Simulation summary

Compound	Symmetry	System	expt.	Theory	Volume [Å³ per atom]
Ba2BiNbO6	C2/m	-	-	MACE-MPA-0 (machine-learned potential)	16
La4AgS7	C2/m	-	-	DFT-PBEsol	24
Ru2NiAl	Fm-3m	-	-	PET-OMat-S (machine-learned potential)	13
bcc Fe	Im-3m	-	volume = 11.64 Å³/atom (10 K, diffraction)	DFT-PBEsol	11
elemental phosphorus (P)	Pm-3m	-	P (Cmce): volume = 19.03 Å³/atom (293 K, diffraction)	SCAN+rVV10	14
KAg3CdC6N6	P312	-	-	MS1	21
rock-salt lanthanum mononitride	Fm-3m	P = 6 GPa	LaN (Fm-3m) at ambient pressure: volume = 18.62 Å³/atom (diffraction)	DFT (LDA)	17
Ti6ZnSn	P4/mmm	(001) biaxial strain, ε = -1.5%	-	DFT-PBEsol	16